Computed values

MEAM (force field) gives MnFe2Ni (space group R-3m, No. 166) an elastic constant C44 of 37.55 GPa, a Poisson's ratio (Hill average) of 0.359, a longitudinal speed of sound in a polycrystal of 5.433 km/s, a transverse speed of sound in a polycrystal of 2.545 km/s and an elastic Debye temperature of 374.9 K. rMS-RPBEl predicts that a Mg substitutional on Si (MgSi) in SiO2 (space group I-42d, No. 122) (site fraction 1/16) (remark: doubtful: it includes the strain energy of another functional's geometry) has a substitution energy of 6.49 eV. HSE06 gives wurtzite ZnS a calculated band gap of 3.46 eV. In experiments on it, the band gap is 3.87 eV. SevenNet-l3i5 (machine-learned potential) gives a neutral vacancy on the Si sublattice (VSi) (4-fold site) in La2Ni4GaSi3 (space group P-4m2, No. 115) (30-atom cell, μ_i = μ_i(pure element)) a defect formation energy of 2.21 eV. HSE06 predicts that MgAl2GeN4 (100) (space group I-42m, No. 121) (11.3-Å-thick slab) has an electron affinity of 5.72 eV. MS1 gives the (010) surface of Ni3Si4 (space group C2/m) (3.6 Å film) a work function of 4.86 eV. r2SCAN predicts that Ba2VO4 (001) (space group I4/mmm, No. 139) (13.3-Å-thick slab) has an electron affinity of 0.79 eV. HISS+SOC gives OI-HfO2 (010) (5.0-Å-thick slab) a calculated band gap of 6.14 eV. In the lab, bulk HfO2 (phase not stated) shows a band gap of 5.9 eV. r2SCAN predicts that a neutral Zn antisite on the Ta site (ZnTa) in Ta2FeIr2NiZn2 (space group P-4m2, No. 115) (32-atom cell, μ_i = μ_i(pure element)) (remark: doubtful: it includes the strain energy of another functional's geometry) has a defect formation energy of 0.09 eV. LDA gives a Mg substitutional on Sc (MgSc) in NaScP2S6 (space group Fdd2, No. 43) (site fraction 1/4) a calculated widest gap near the Fermi level of 2.446 eV and a calculated gap between filled and empty levels of 0.000 eV. PET-OMat-S (machine-learned potential) predicts that a Ti substitutional on Fe (TiFe) (next to 2 Fe and 6 Si) in Fe2Si (space group P-3m1, No. 164) (site fraction 1/24) has a substitution energy of 0.44 eV. r2SCAN gives a neutral vacancy on the S sublattice (VS) (next to 2 In and 1 Sc) in a sheet of ScInS3 (20-atom cell, μ_i = μ_i(pure element)) a defect formation energy of 2.18 eV. PBEsol gives Sc4HfN5 (010) (space group Immm, No. 71) (6.7-Å-thick slab) (remark: doubtful) a work function of 2.48 eV. r²SCAN+SOC predicts that Ga5Al2As3Sb4 (space group Imm2) has a calculated widest gap near the Fermi level of 0.278 eV and a calculated gap between filled and empty levels of 0.278 eV. PBE0 predicts that a Si substitutional on Al (SiAl) (site 4 of 6) in Al6P3AsSb2 (space group P3m1, No. 156) (site fraction 1/18) (remark: doubtful: the moment doesn't fit the electron count, so bands are partly filled on this k-mesh) has a calculated widest gap near the Fermi level of 1.104 eV, a calculated gap between filled and empty levels of 0.000 eV, a net spin moment of the cell of 0.500 μB and a largest spin moment on one atom of 0.034 μB. PBEsol gives YScSb (100) (space group P4/nmm, No. 129) (10.7-Å-thick slab) a work function of 3.54 eV. LDA gives Ca3Cu4Ga4 (100) (space group I-43m, No. 217) (11.2-Å-thick slab) a calculated band gap of 0.00 eV. PBEsol predicts that Te substituting for As (next to 1 Al and 3 Ga) in Ga2Al2AsSb3 (space group Pm) (1 in 4) (remark: doubtful) has a substitution energy of 0.49 eV. r²SCAN+SOC predicts that an Ag substitutional on Mo (AgMo) in Mo2C (space group P-31m, No. 162) (site fraction 1/18) has a density of states within about 0.4 eV of the Fermi level of 0.554 states/eV per atom. r²SCAN+SOC gives an Au substitutional on Pd (AuPd) in Y2PdGa (space group P21/m, No. 11) (site fraction 1/8) (remark: doubtful: it includes the strain energy of another functional's geometry) a substitution energy of -0.16 eV. PBEsol+DMFT predicts that a Ga substitutional on Ge (Ga_Ge) in V4GeSe8 (space group F-43m, No. 216) (site fraction 1/4) has a largest lasting moment of a d shell in the paramagnet of 1.525 μB and a largest instantaneous moment of a d shell of 2.277 μB. PBEsol gives the neutral B self-interstitial (B_i) in AlB7P6As2 (space group P3m1, No. 156) (48-atom cell, μ_i = μ_i(pure element)) a defect formation energy of 0.37 eV. PET-OMat-S+D3(BJ) (machine-learned potential) gives TiGeTe6 (space group C2/m) a shear modulus (Hill average) of 15.41 GPa, a Young's modulus (Hill average) of 38.98 GPa and a Poisson's ratio (Hill average) of 0.265. rVV10 predicts that a freestanding sheet of GaSF (space group Pnnm, No. 58) (thickness of 2 layers) has an ionization energy of 8.46 eV.